compound; space group; theory; average volume per atom [Å³/atom]; experiment
Rb2AuBi; Cmcm; r²SCAN; 39.8; -
vanadyl molybdate; P4/nmm; HSE; 14.7; VMoO5 (P4/n): volume = 13.30 Å³/atom (diffraction)